tetragonal Hf4TiN5 [No. 139]; DFT-PBEsol; average volume per atom 11 Å³/atom
cubic Ti4Co3IrSb4 [No. 215]; DFT-r2SCAN; average volume per atom 17 Å³/atom
cubic AgPdAl2 [No. 225]; EAM (force field); average volume per atom 17 Å³/atom
ferroelectric LiNbO3; PW91; average volume per atom 11 Å³/atom [experiment: volume = 10.62 Å³/atom (diffraction)]
cubic Na3SbS4; DFT-r2SCAN; average volume per atom 23 Å³/atom [experiment: Na3SbS4 (P-421c): volume = 23.39 Å³/atom (diffraction)]
LiAgSnSb2 [P-4m2]; PET-OMat-S (machine-learned potential); average volume per atom 28 Å³/atom
beta-tin Si [I41/amd]; DFT-PBE; average volume per atom 15 Å³/atom [experiment: Si (Fd-3m): volume = 20.02 Å³/atom (298 K, diffraction)]
monoclinic YSc2In3N6 [No. 12]; MACE-MPA-0+D3(BJ) (machine-learned potential); average volume per atom 13 Å³/atom
PtPdCu2 [C2/m]; DFT-PBE; average volume per atom 14 Å³/atom
monoclinic In8AlGaSb10 [No. 8]; DFT-PBE; average volume per atom 35 Å³/atom
monoclinic AlGaTeSe [No. 6]; PET-OMat-S+D3(BJ) (machine-learned potential); average volume per atom 27 Å³/atom
orthorhombic WMoTe4 [No. 31]; PBE+D3(BJ); average volume per atom 25 Å³/atom
monoclinic PtPdSi2 [No. 11]; DFT (LDA); average volume per atom 15 Å³/atom
diamond cubic Sn; MACE-MPA-0 (machine-learned potential); average volume per atom 36 Å³/atom [experiment: volume = 34.19 Å³/atom (diffraction)]
orthorhombic YScGaN3 [No. 44]; PET-OMat-S+D3(BJ) (machine-learned potential); average volume per atom 12 Å³/atom
triclinic AgSiF6 [No. 2]; vdW-DF-cx; average volume per atom 12 Å³/atom
rock-salt LiI; DFT-PBE; average volume per atom 27 Å³/atom [experiment: volume = 27.00 Å³/atom (diffraction)]
monoclinic YGaAl2N4 [No. 12]; DFT-PBEsol; average volume per atom 10 Å³/atom
tetragonal GeSc2Te4 [No. 119]; DFT (LDA); average volume per atom 27 Å³/atom
orthorhombic Sc4In2YGaN8 [No. 71]; DFT-PBE; average volume per atom 12 Å³/atom
Cd2HgF6 [Immm]; DFT-PBEsol; average volume per atom 13 Å³/atom
W2NbS4Se2 [Cm]; PBE+D3(BJ); average volume per atom 19 Å³/atom
monoclinic Mg5Se2Te3 [No. 12]; DFT-r2SCAN; average volume per atom 24 Å³/atom
cubic CuNi3 [No. 221]; DFT-PBE; average volume per atom 11 Å³/atom